Simulation summary

Within PET-OMat-S (machine-learned potential), the (100) surface plane of tetragonal NiHfSi2 (space group P4/nmm) (11.0 Å thick film) is found to have a surface energy σ of 1.86 J m⁻². The (10-10) surface plane of hexagonal Zn3NiZr2 (space group P6_3/mmc) (4.4 Å thick film) was studied in r²SCAN, where its work function φ equals 3.51 eV. The (0001) surface of TaIr3 (space group R-3m) (17.8 Å film) was studied in HSE12s, where its theoretical band gap equals 0.00 eV. Within r²SCAN, Mn substituting for V in WV2O6 (space group P42/mnm) (1 in 8) is found to have a substitution energy of 1.47 eV. Within r²SCAN, monoclinic Zr6SiGe5 (space group C2) is found to have a density of states N(E) averaged over approximately EF ± 0.4 eV of 0.348 states/eV per atom and an alloy formation enthalpy from the Cmcm parent compounds ZrSi and ZrGe of 3.933 meV per atom. The (10-10) surface plane of trigonal CoV2BaO8 (space group P-3) (4.5 Å thick film) was studied in PBEsol+DMFT, where its theoretical band gap equals 0.71 eV. Within HSE12, the (100) surface plane of orthorhombic InRh3 (space group Pmmn) (9.0 Å thick film) is found to have a work function φ of 4.59 eV. Within HISS+SOC, Ti4Rh2Pt2Cu3AgAl4 (space group I-42m) (remark: doubtful: it includes the strain energy of another functional's geometry) is found to have an alloy formation enthalpy from the P-4m2 parent compounds Ti2RhPtCu2Al2 and Ti2RhPtAg2Al2 of 4.980 meV per atom. Within GAM, the (110) surface plane of triclinic CdLiBO3 (space group P-1) (4.4 Å thick film) is found to have an E_vac − E_CBM of 2.75 eV. Within r2SCAN+D3(BJ)-ATM, a neutral N vacancy defect (site 4 of 7) in rhombohedral Al4Ga2InN7 (space group R3m) (simulation box of 42 atoms) is found to have a net spin magnetic moment per cell of 1 μB and a largest atomic spin magnetic moment of 0.071 μB. Within r²SCAN, the (110) surface plane of tetragonal ZnAu2Y3 (space group P4/mmm) (10.1 Å thick film) is found to have a density of states N(E) averaged over approximately EF ± 0.2 eV of 0.712 states/eV per atom. Si substituting for P (site 2 of 2) in Na2CaP2O7 (space group P-1) (1 in 8) was studied in HSE, where its theoretical max. energy gap near EF equals 4.668 eV, its theoretical energy gap between occupied and unoccupied states equals 2.054 eV, its net spin magnetic moment per cell equals 1 μB and its largest atomic spin magnetic moment equals 0.471 μB. Within r2SCAN+D3(BJ), a neutral Li interstitial in trigonal SnZrS3Te (space group P3m1) (simulation box of 24 atoms) is found to have a maximum host-atom displacement of 0.070 Å. Within WC, substitutional Al on the Zn site (site 2 of 4) in triclinic Zn4Cd2STe5 (space group P1) (substitution level 1/8) (remark: doubtful: it includes the strain energy of another functional's geometry) is found to have a substitution energy of 0.96 eV. tetragonal Zn2Sr3Ba (space group P4mm) was studied in vdW-DF, where its theoretical band gap equals 0.00 eV. TeAsCl (space group P3m1) was studied in PET-MAD-S 1.6+D3(BJ) (machine-learned potential), where its wavenumber of the lowest-lying optical phonon at the Brillouin zone centre (negative if imaginary) equals 83.10 1/cm. Within HSE, ZrNi5As (space group P4/mmm) is found to have a density of states N(E) averaged over approximately EF ± 0.4 eV of 0.311 states/eV per atom. The (001) surface plane of orthorhombic BaTeS3 (space group Pnma) (16.5 Å thick film) was studied in HSE, where its average nearest-neighbor distance equals 2.532 Å, its film thickness measured between the outermost atomic centers equals 15.39 Å and its minimum atomic pair distance r_min equals 2.341 Å. The (010) surface plane of monoclinic Y5S6 (space group C2/m) (5.8 Å thick film) was studied in r²SCAN, where its surface energy σ equals 1.53 J m⁻². Within DFT-LDA, the (110) surface plane of tetragonal Al4CuCo3 (space group P4/mmm) (10.0 Å thick film) is found to have a work function φ of 5.05 eV. Within GGA-PBEsol, the (11-20) surface plane of hexagonal InAuSc (space group P-6m2) (7.0 Å thick film) is found to have a work function φ of 4.22 eV. orthorhombic Ti2WNbO8 (space group Pmmm) was studied in r²SCAN, where its unit-cell edge length a equals 2.917 Å, its lattice parameter b equals 6.634 Å and its c-axis length equals 6.823 Å. Substitutional H on the O site (site 3 of 4) in monoclinic Ta2Zn3O8 (space group C2/c) (substitution level 1/16) was studied in r²SCAN, where its theoretical max. energy gap near EF equals 3.182 eV and its theoretical energy gap between occupied and unoccupied states equals 0.743 eV. Measurements on undoped Ta2Zn3O8 (C2/c) find a band gap of 4.5 eV (powder, UV-Vis diffuse reflectance). Within DFT-LDA, monoclinic Ga5Al3P2Sb6 (space group Pm) is found to have a density of states N(E) averaged over approximately EF ± 0.4 eV of 0.053 states/eV per atom. Within DFT-LDA, the (111) surface plane of cubic TaCs2I6 (space group Fm-3m) (13.1 Å thick film) is found to have a density of states N(E) averaged over approximately EF ± 0.2 eV of 1.109 states/eV per atom. Within HISS, Mg3ZnO4 (space group C2/m) is found to have a theoretical max. energy gap near EF of 5.123 eV and a theoretical energy gap between occupied and unoccupied states of 5.123 eV. hexagonal Cu2LaMg (space group P6_3/mmc) was studied in HSE03, where its density of states N(E) averaged over approximately EF ± 0.2 eV equals 0.655 states/eV per atom. A neutral Zr vacancy defect in cubic ZrFeF6 (simulation box of 32 atoms) was studied in GGA-PBEsol, where its density of states N(E) averaged over approximately EF ± 0.4 eV equals 0.373 states/eV per atom, its spin polarization ratio near the Fermi energy equals -31.63 %, its net spin magnetic moment per cell equals 18.35 μB and its largest atomic spin magnetic moment equals 3.825 μB. The (110) surface plane of tetragonal NiCoFe (space group P4/mmm) (5.2 Å thick film) was studied in GGA-PBEsol, where its work function φ equals 4.83 eV. Within GGA-PBEsol, the (010) surface plane of orthorhombic Mo3Nb2Ta (space group Cmmm) (6.9 Å thick film) is found to have a surface energy σ of 2.86 J m⁻². Li substituting for Ir in IrSn (space group P-3m1) (1 in 18) was studied in r2SCAN+SOC (remark: doubtful: it includes the strain energy of another functional's geometry), where its substitution energy equals -0.35 eV. Substitutional Cd on the Fe site in cubic FeRbCs2F6 (space group Fm-3m) (substitution level 1/4) was studied in GGA-PBEsol, where its unit-cell edge length a equals 9.274 Å, its doped-site bond distance d_avg, averaged over the 6 nearest neighbours equals 2.221 Å and its relative change in volume per atom equals 2.938 %.